Simulation summary

RbSbSe3 in C2/m was studied in hybrid DFT (HSE06), where its theoretical direct band gap equals 1.85 eV.

LiAlSiS4 in I-4 was studied in DFT (PBE), where its theoretical direct band gap equals 3.41 eV.

NaLi2AlH6 in P-1 was studied in DFT (r2SCAN), where its theoretical direct band gap equals 4.04 eV.

Within hybrid DFT (HSE06), Rb$_{2}$S$_{2}$ in P-62m is found to have a theoretical direct band gap of 2.82 eV.

Within r2SCAN+U, CoCuF$_{6}$ in C2/m is found to have a theoretical direct band gap of 1.60 eV.

Within DFT (r2SCAN), CaO$_{4}$SiSr in Pnma is found to have a theoretical direct band gap of 4.73 eV.

Within hybrid DFT (HSE06), InLu$_{3}$O$_{6}$ in P2$_{1}$/c is found to have a theoretical direct band gap of 5.35 eV and a theoretical density of 9.43 g/cm³.

Within DFT (r2SCAN), RbK3Ni4O8 in Cmm2 is found to have a theoretical direct band gap of 0.86 eV.

Within hybrid DFT (HSE06), AgO$_{2}$Rb in Pmmm is found to have a theoretical direct band gap of 2.78 eV.

Within hybrid DFT (HSE06), β-AgGaO$_{2}$ is found to have a theoretical direct band gap of 1.94 eV. In the lab, it shows a band gap of 2.18 eV (β, cristobalite structure).

Ag$_{2}$AlBS$_{4}$ in P222$_{1}$ was studied in hybrid DFT (HSE06), where its theoretical direct band gap equals 3.33 eV.

Within hybrid DFT (HSE06), Ba2PdF6 in Cmce is found to have a theoretical direct band gap of 4.12 eV.

Within DFT (r2SCAN), tetragonal BiOBr in P4/nmm is found to have a theoretical direct band gap of 2.86 eV. When it is measured, the smallest direct gap is 3.0 eV (293 K, optical absorption).

Within r2SCAN+U+rVV10, Ca$_{5}$H$_{8}$Mn$_{2}$O$_{12}$ in P-1 is found to have a theoretical direct band gap of 2.60 eV.

NbO$_{6}$Sr$_{2}$Y in P2$_{1}$/c was studied in DFT (PBE), where its theoretical direct band gap equals 3.38 eV. In the lab, it shows a band gap of 3.9 eV (powder, diffuse reflectance).

BiCs$_{2}$F$_{6}$K in Fm-3m was studied in hybrid DFT (HSE06), where its theoretical direct band gap equals 6.49 eV.